Calculated properties

LaPd2P2 in I4/mmm was studied in DFT-PBEsol, where its formation energy equals -1.1 eV/atom.
Within DFT-r2SCAN, Fe2MnSi in Fm-3m is found to have a formation energy of -0.2 eV/atom.
Within r²SCANh, alpha-NaMnO2 is found to have a largest atomic moment of 3.28 μB, a magnetisation of 0.00 T and a lead of parallel spins over the best other order of -56 meV per magnetic atom. When it is measured, the ordered moment is 2.92 μB (for Mn, neutron powder diffraction).
Within DFT-r2SCAN, LiScHfS3 in P3m1 is found to have a volume of 18 Å³/atom.
Within DFT-r2SCAN, Li2MgS2 in P-3m1 is found to have a volume of 16 Å³/atom.
Mn3Mo3O8 in R3m was studied in DFT-r2SCAN, where its formation energy equals -2.0 eV/atom.
H5P3O10 in P1 was studied in DFT-r2SCAN, where its magnetic moment equals 0.0 μB/atom.
Gd3Mn7Bi10 in R-3m was studied in r²SCAN+rVV10, where its density equals 9.31 g/cm³, its energy above competing phases equals 27 meV/atom, its cohesive energy equals 3.47 eV/atom and its states at Fermi level equals 0.33 per eV per atom.
HfOF2 in Pnma was studied in r²SCANh, where its volume equals 13 Å³/atom.
Rb3Au7 in Cmmm was studied in DFT-r2SCAN, where its density equals 9.85 g/cm³, its energy above competing phases equals -24 meV/atom, its cohesive energy equals 2.93 eV/atom and its states at Fermi level equals 0.21 per eV per atom.
Within r²SCAN+rVV10, ordered Mg0.4Hg0.2Zn0.4Se in I-4m2 is found to have a volume of 25 Å³/atom.
Within r²SCAN+D4, P2S18 in C2 is found to have a formation energy of 0.0 eV/atom.
MnI2 in Ibam was studied in r²SCAN+U+rVV10, where its magnetic moment equals 0.0 μB/atom.
Nb6SnSb in Pm-3 was studied in DFT-PBE, where its bulk modulus equals 167 GPa.
Ir2VGa in Fm-3m was studied in DFT-r2SCAN, where its volume equals 14 Å³/atom.
Within r²SCANh, Sr3VHO4 in Pmmm is found to have a formation energy of -2.6 eV/atom.